| Compound | Symmetry | observed | Method | Atomic volume [Å^3/atom] |
|---|---|---|---|---|
| Y2O3 (yttrium oxide) | P42/mcm | Y2O3 (Ia-3): volume = 15.07 Å³/atom (298 K, diffraction) | PBEsol | 15.6 |